A-type lanthana, phosphorus substitutional on oxygen (4-fold site), 5.56% P-doped; GGA-PBE; a-axis lattice constant 4.023 Å; unit-cell edge length c 6.223 Å; mean dopant–neighbour distance over the 4 closest atoms 2.779 Å; volume change per atom 4.815 %
fcc iridium; GGA-PBE; average volume per atom 14.5 A^3/atom [expt.: volume = 14.15 Å³/atom (diffraction)]
monoclinic HfTiSi4 (P2/c), (001)-oriented surface, 9.0 Å slab; GGA-PBEsol; computed bandgap energy 0.00 eV
cubic perovskite cesium cadmium fluoride (Pm-3m), neutral cadmium monovacancy, periodic cell with 40 atoms; r2SCAN meta-GGA; net spin magnetization integrated over the cell 2 μ_B; maximum site-projected spin moment 0.132 μ_B
orthorhombic Ga3P2As (Cmc2_1), (110)-oriented surface, 7.6 Å slab; HSE06@PBE; ionization potential (IP) 5.79 eV
tetrataenite (NiFe), (110)-oriented surface, 10.5 Å slab; GGA-PBEsol; mean density of states in a window of roughly ±0.2 eV centred on EF 0.863 states/eV per atom; spin polarization around the Fermi energy -59.45 %; maximum site-projected spin moment 2.911 μ_B
disilicon dinitride oxide, (110)-cut slab, thickness ≈ 9 Å, P substituted for the outermost N; HSE06@PBE; electron affinity χ 3.48 eV
L21 VCo2Al; GGA-PBEsol; magnetic moment 0.50 μB/atom [expt.: saturation moment per atom = 0.4875 μB]
monoclinic cadmium orthotellurate, nitrogen substitutional on oxygen (site 2 of 3), 4.17% N-doped; GGA-PBEsol; computed widest DOS gap near the Fermi level EF 0.292 eV; computed HOMO-LUMO energy gap ΔEHL 0.292 eV
rhombohedral GeBi2Te4 (R-3m), 2D sheet, 1-layer slab; vdW-DF-cx; energy of cleavage 0.35 J m⁻²
cubic Li6CdBr8 (Fm-3m); r2SCAN+D3(BJ) (remark: doubtful); hole conductivity effective mass (directional harmonic mean) 1.203 mₑ
tetragonal NbWMoSi6 (I4mm); GGA-PBE; a-axis lattice constant 3.239 Å; unit-cell edge length c 24.01 Å